C6CrMo3Ta2 (space group P3m1, #156), neutral molybdenum vacancy (V_Mo) (site 2 of 3), 48-atom supercell by r²SCAN+SOC → density of states within about 0.4 eV of the Fermi level 0.447 states/eV per atom
Al5InP4Sb2 (space group P3m1, #156), germanium-for-antimony substitution (Ge_Sb) (next to 1 Al and 3 In), site fraction 1/6 by r2SCAN → density of states within about 0.4 eV of the Fermi level 0.059 states/eV per atom
AsCdSbSn (space group R3m, #160), indium-for-cadmium substitution (In_Cd), site fraction 1/7 by r2SCAN → density of states within about 0.4 eV of the Fermi level 0.138 states/eV per atom
Ag2Ba4Ga (space group R-3m, #166), neutral silver vacancy (V_Ag), 28-atom supercell by HSEsol → density of states within about 0.4 eV of the Fermi level 0.684 states/eV per atom
HfSnS2Te2 (space group Cm), Se substituting for Te (site 3 of 3), 1 in 12 by r2SCAN → density of states within about 0.4 eV of the Fermi level 0.248 states/eV per atom
AlB2 (aluminium diboride) (space group P6/mmm, #191), hafnium-for-aluminum substitution (Hf_Al), site fraction 1/18 by HSE06 → density of states within about 0.4 eV of the Fermi level 0.092 states/eV per atom
ordered MoAs0.75P0.25 (space group Pm, #6) by PBEsol (remark: doubtful: the average over energy may be far from the value at the Fermi level itself, and can even change the other way) → density of states within about 0.4 eV of the Fermi level 0.632 states/eV per atom
IrMgNi2O6 (space group R3, #146), neutral interstitial argon (Ar_i), 40-atom supercell by PBEsol (remark: doubtful: the moment doesn't fit the electron count, so bands are partly filled on this k-mesh) → density of states within about 0.4 eV of the Fermi level 0.556 states/eV per atom, spin polarisation near the Fermi level 16.08 %, net spin moment of the cell 4.881 μB, largest spin moment on one atom 0.817 μB
ordered Hf0.25Zr0.75Se1.5Te0.5 (space group P3m1, #156), neutral interstitial tellurium (Te_i), 36-atom supercell by optB88-vdW → density of states within about 0.4 eV of the Fermi level 0.291 states/eV per atom
Cu3Au-type MnPt3, iron-for-manganese substitution (Fe_Mn), site fraction 1/8 by HSE12s (remark: doubtful) → density of states within about 0.4 eV of the Fermi level 0.409 states/eV per atom
Ga4ScTi2 (space group I4/mmm, #139) by PBEsol → density of states within about 0.4 eV of the Fermi level 0.793 states/eV per atom
BaGa2Ni2 (space group Cmcm, #63), neutral interstitial boron (B_i), 30-atom supercell by PBEsol → density of states within about 0.4 eV of the Fermi level 0.612 states/eV per atom
In3Se4 (space group R-3m), Ca substituting for In (3-fold site), 1 in 12 by r²SCAN+D4 (remark: doubtful) → density of states within about 0.4 eV of the Fermi level 0.171 states/eV per atom
Co3Pt2Ni3 (space group P-4m2), neutral Pt-on-Ni antisite (next to 4 Co, 4 Ni and 4 Pt), 32-atom cell by r²SCAN+rVV10 → density of states within about 0.4 eV of the Fermi level 0.790 states/eV per atom, spin polarisation near the Fermi level -65.16 %, net spin moment of the cell 36.57 μB, largest spin moment on one atom 2.147 μB
IrMnRhTa (space group I-4m2, #119), neutral iridium on the manganese site (Ir_Mn), 32-atom supercell by r2SCAN (remark: doubtful: it relaxed to a cell whose proportions differ from the given one's by over 8%) → density of states within about 0.4 eV of the Fermi level 0.492 states/eV per atom, spin polarisation near the Fermi level -6.33 %, net spin moment of the cell 4.315 μB, largest spin moment on one atom 4.081 μB
ScTe (space group P63/mmc) by r2SCAN → density of states within about 0.4 eV of the Fermi level 0.655 states/eV per atom
Ir (iridium) (space group I4/mmm, #139) by rev-vdW-DF2 → density of states within about 0.4 eV of the Fermi level 0.954 states/eV per atom
ZrNi4In (space group F-43m), Cd substituting for In, 1 in 4 by HSE06 → density of states within about 0.4 eV of the Fermi level 0.565 states/eV per atom
LaOs2B2 (space group Fddd), neutral B vacancy, 30-atom cell by r2SCAN → density of states within about 0.4 eV of the Fermi level 0.451 states/eV per atom
CSi2Ge (space group Pmn21) by WC → density of states within about 0.4 eV of the Fermi level 0.111 states/eV per atom
InLa3Mg2 (space group C2/m, #12) by r2SCAN → density of states within about 0.4 eV of the Fermi level 0.920 states/eV per atom
NaCl-type plutonium monoarsenide by HSE12s → density of states within about 0.4 eV of the Fermi level 1.429 states/eV per atom, spin polarisation near the Fermi level 96.80 %, largest spin moment on one atom 4.938 μB; vs observed: ordered moment 0.67 μB (for Pu)
Cu3Au-type Pt3Zn by r2SCAN → density of states within about 0.4 eV of the Fermi level 0.741 states/eV per atom, elastic constant C11 301.7 GPa, elastic constant C12 202.8 GPa, elastic constant C44 102.6 GPa
1T-tantalum disulphide, ruthenium-for-tantalum substitution (Ru_Ta), 25% Ru substitution by SCAN → density of states within about 0.4 eV of the Fermi level 0.282 states/eV per atom